hexagonal diamond Si (P63/mmc): theory against experiment

### Lattice constant a
| source | value | notes |
|---|---|---|
| measured | 3.8 Å | δ, hP4, metastable, decompressed from β-Si |
| HSE06 | 3.83 Å | calculated |
| PBEsol | 3.826 Å | calculated |
| PBE | 3.851 Å | calculated |
| LDA | 3.805 Å | calculated |
| r2SCAN | 3.829 Å | calculated |

### Highest zone-center phonon (calculated without LO-TO splitting)
| source | value | notes |
|---|---|---|
| measured | 516 cm⁻¹ | 4-layer polytype, powder, Raman at room temperature |
| PBE | 498.3 cm⁻¹ | calculated |
| spline MEAM (force field) | 505.1 cm⁻¹ | calculated |
| HSE06 | 522.9 cm⁻¹ | calculated |
| PET-OMat-S (machine-learned potential) | 506.4 cm⁻¹ | calculated |
| PET-OMAD-S (machine-learned potential) | 499.7 cm⁻¹ | calculated |
| LDA | 508.3 cm⁻¹ | calculated |
| r2SCAN | 513.8 cm⁻¹ | calculated |
| SevenNet-0 (machine-learned potential) | 412.6 cm⁻¹ | calculated |
| PBEsol | 503.4 cm⁻¹ | calculated |
| optB88-vdW | 502.3 cm⁻¹ | calculated |
| WC | 511 cm⁻¹ | calculated |
| optB86b-vdW | 501.7 cm⁻¹ | calculated |
| HSE12 | 530.9 cm⁻¹ | calculated |
| modified Tersoff (force field) | 613.7 cm⁻¹ | calculated |

### Lattice constant c
| source | value | notes |
|---|---|---|
| measured | 6.28 Å | Si(IV), hexagonal hP4, 293 K, metastable phase |
| HSE06 | 6.329 Å | calculated |
| PBE | 6.364 Å | calculated |
| LDA | 6.294 Å | calculated |
| PBEsol | 6.326 Å | calculated |
| r2SCAN | 6.336 Å | calculated |

### Band gap
| source | value | notes |
|---|---|---|
| measured | 1.2 eV | 4-layer polytype, optical transmission |
| GW (G₀W₀@PBE) | 0.95 eV | calculated |
| revPBE+SOC | 0.48 eV | calculated |
| r2SCAN+rVV10 | 0.57 eV | calculated |
| HSE06 | 1.00 eV | calculated |
| LDA | 0.31 eV | calculated |
| GW (G₀W₀@r2SCAN) | 1.04 eV | calculated |
| TASK | 0.85 eV | calculated |
| HSE12 | 1.22 eV | calculated |
| PBE0@PBE | 1.58 eV | calculated |
| PBE | 0.45 eV | calculated |
| MS0 | 1.08 eV | calculated |
| GW (G₀W₀@PBEsol) | 0.90 eV | calculated |
| HLE16 | 1.37 eV | calculated |
| mBJ | 1.12 eV | calculated |